Computed values

When InCuO2 in P4mm, tetragonal (under 12 GPa) is calculated with PBE+D3(BJ), the density of states within about 0.2 eV of the Fermi level is 0.258 states/eV per atom and the mean Fermi velocity is 6.204 10⁵ m/s.
When NiPtPdFe3 in P3m1, trigonal is calculated with r2SCAN meta-GGA, the density of states within about 0.2 eV of the Fermi level is 0.606 states/eV per atom, the spin polarisation near the Fermi level is -59.83 % and the largest spin moment on one atom is 3.079 μB.
We ran DFT (PBE) on MoSiC2 in P-4m2 and found that its density of states within about 0.2 eV of the Fermi level is 0.694 states/eV per atom, its mean Fermi velocity is 3.792 10⁵ m/s, its Drude plasma energy (mean over directions) is 5.290 eV, its Drude plasma energy (in the basal plane) is 5.527 eV, its Drude plasma energy (along c) is 4.782 eV and its resistivity times mean free path, ρλ (mean over directions) is 8.093 10⁻¹⁶ Ω m².
When MoSi2-type AlAu2 in I4/mmm is calculated with revPBE, the density of states within about 0.2 eV of the Fermi level is 0.234 states/eV per atom and the mean Fermi velocity is 11.85 10⁵ m/s.
We ran DFT (PBE) on Al2NiW in Fm-3m, cubic and found that its density of states within about 0.2 eV of the Fermi level is 0.826 states/eV per atom, its mean Fermi velocity is 3.904 10⁵ m/s, its Drude plasma energy (mean over directions) is 5.556 eV and its resistivity times mean free path, ρλ (mean over directions) is 7.382 10⁻¹⁶ Ω m².
We ran DFT (PBEsol) on MnFe3 in R-3m (-1% biaxial strain in the (11-20) plane) and found that its density of states within about 0.2 eV of the Fermi level is 1.139 states/eV per atom, its mean Fermi velocity is 2.802 10⁵ m/s, its spin polarisation near the Fermi level is 47.03 %, its largest spin moment on one atom is 2.024 μB and its mean in-plane stress, positive in tension is -4.948 GPa.
When a sheet of Mn4Se3Te (+0.75% uniaxial strain along a shortest lattice vector) is calculated with DFT (PBEsol), the density of states within about 0.2 eV of the Fermi level is 0.491 states/eV per atom, the spin polarisation near the Fermi level is 37.96 %, the largest spin moment on one atom is 1.572 μB, the energy relative to the unstrained cell is 0.068 meV/atom and the uniaxial stress, positive in tension is 0.172 N/m.
We ran DFT (PBE) on LiNi in Pm-3m, cubic and found that its density of states within about 0.2 eV of the Fermi level is 0.856 states/eV per atom and its mean Fermi velocity is 3.493 10⁵ m/s.
When AlNb6Sb in Pm-3, cubic is calculated with LAK, the density of states within about 0.2 eV of the Fermi level is 1.386 states/eV per atom.
When CdSr in R-3m, rhombohedral is calculated with optB88-vdW (remark: doubtful: it relaxed to a cell whose proportions differ from the given one's by over 8%), the density of states within about 0.2 eV of the Fermi level is 0.718 states/eV per atom.
We ran optB88-vdW on cubic Laves phase Pt2Na (remark: doubtful) and found that its density of states within about 0.2 eV of the Fermi level is 0.415 states/eV per atom.
When ordered Ge0.25Si0.75C in Pmm2, orthorhombic (under 1 GPa) is calculated with GFN1-xTB (tight binding), the density of states within about 0.2 eV of the Fermi level is 0.223 states/eV per atom.
When ZnCoAsBr in R3m, rhombohedral (biaxial ε∥ = +2.4%, (0001) plane) is calculated with DFT (PBEsol), the density of states within about 0.2 eV of the Fermi level is 0.421 states/eV per atom, the mean Fermi velocity is 3.864 10⁵ m/s, the energy relative to the unstrained cell is 5.064 meV/atom and the mean in-plane stress, positive in tension is 1.747 GPa.
When PtNi in R-3m, rhombohedral is calculated with DFT (PBE), the density of states within about 0.2 eV of the Fermi level is 1.406 states/eV per atom, the mean Fermi velocity is 3.423 10⁵ m/s, the spin polarisation near the Fermi level is -64.65 % and the largest spin moment on one atom is 0.814 μB. As measured, Ni0.5Pt0.5 (alloy, Fm-3m) has an ordered moment of 0.28 μB (for Ni, magnetic diffuse neutron scattering).
We ran DFT (PBE) on Sr2TiNbO6 in P4/mmm (+0.5% biaxial strain in the (001) plane) and found that its density of states within about 0.2 eV of the Fermi level is 0.200 states/eV per atom.
We ran DFT (PBEsol) on NiZrSi4 in R-3m, rhombohedral (at the lattice parameters of TiNiSi4) and found that its density of states within about 0.2 eV of the Fermi level is 0.242 states/eV per atom.
When Pt2Co2SiSn3 in Pm, monoclinic is calculated with r2SCAN+rVV10, the density of states within about 0.2 eV of the Fermi level is 0.482 states/eV per atom.
We ran PW91 on ScAgSe2 in P4/mmm, tetragonal and found that its density of states within about 0.2 eV of the Fermi level is 0.344 states/eV per atom and its mean Fermi velocity is 4.989 10⁵ m/s.
When InSbAlAs3 in Imm2 (on the lattice of InGaAlAs3) is calculated with DFT (PBEsol), the density of states within about 0.2 eV of the Fermi level is 0.376 states/eV per atom.
When Al2NiTa in I4/mmm, tetragonal (under 6 GPa) is calculated with r2SCAN meta-GGA, the density of states within about 0.2 eV of the Fermi level is 0.715 states/eV per atom and the mean Fermi velocity is 2.950 10⁵ m/s.
We ran DFT-LDA on Co2NiSiGe in P-6m2, hexagonal (biaxial ε∥ = -3%, (0001) plane) and found that its density of states within about 0.2 eV of the Fermi level is 0.758 states/eV per atom.
We ran DFT (PBE) on OsLiO3 in R-3c, rhombohedral (biaxial ε∥ = +1.5%, (0001) plane) and found that its density of states within about 0.2 eV of the Fermi level is 0.536 states/eV per atom, its energy relative to the unstrained cell is 3.597 meV/atom and its mean in-plane stress, positive in tension is 4.077 GPa.
We ran LAK on Ir3Te5Se in Cm, monoclinic (biaxial ε∥ = +0.8%, (010) plane) and found that its density of states within about 0.2 eV of the Fermi level is 0.189 states/eV per atom, its energy relative to the unstrained cell is 1.654 meV/atom and its mean in-plane stress, positive in tension is 1.367 GPa.
When MoTaTi in Imma, orthorhombic (+5.4% shear deformation between [100] and [001]) is calculated with DFT (PBEsol), the density of states within about 0.2 eV of the Fermi level is 0.830 states/eV per atom, the energy relative to the unstrained cell is 7.370 meV/atom and the shear stress is 2.693 GPa.
We ran DFT (PBEsol) on CoTiSi in P-62m, hexagonal (biaxial ε∥ = -4.5%, (0001) plane) and found that its density of states within about 0.2 eV of the Fermi level is 0.542 states/eV per atom, its energy relative to the unstrained cell is 60.27 meV/atom and its mean in-plane stress, positive in tension is -17.95 GPa.
We ran DFT (PBE) on AgCu2Sn in F-43m (at 8 GPa) and found that its density of states within about 0.2 eV of the Fermi level is 0.205 states/eV per atom and its mean Fermi velocity is 12.88 10⁵ m/s.
We ran DFT (PBE) on PdPt3GeSi3 in Pm, monoclinic (-1% uniaxial deformation along [010]) and found that its density of states within about 0.2 eV of the Fermi level is 0.254 states/eV per atom.
When hcp Re in P63/mmc is calculated with DFT (PBEsol), the density of states within about 0.2 eV of the Fermi level is 0.846 states/eV per atom and the mean Fermi velocity is 5.542 10⁵ m/s.
We ran r2SCAN meta-GGA on CdPbSeTe in Amm2, orthorhombic (under 2 GPa) and found that its density of states within about 0.2 eV of the Fermi level is 0.096 states/eV per atom.
We ran DFT (PBE) on NbC in F-43m, cubic (-0.75% uniaxial deformation along [111]) and found that its density of states within about 0.2 eV of the Fermi level is 0.496 states/eV per atom, its mean Fermi velocity is 5.352 10⁵ m/s, its energy relative to the unstrained cell is 0.552 meV/atom and its uniaxial stress, positive in tension is -1.476 GPa.
When MnCoFe2 in R3m, rhombohedral (at the lattice parameters of Fe2CoPt) is calculated with DFT (PBE), the density of states within about 0.2 eV of the Fermi level is 1.143 states/eV per atom, the mean Fermi velocity is 2.549 10⁵ m/s, the spin polarisation near the Fermi level is -30.87 % and the largest spin moment on one atom is 2.899 μB.
When Sn4In2CuAu in P-3m1, trigonal is calculated with DFT (PBEsol), the density of states within about 0.2 eV of the Fermi level is 0.363 states/eV per atom.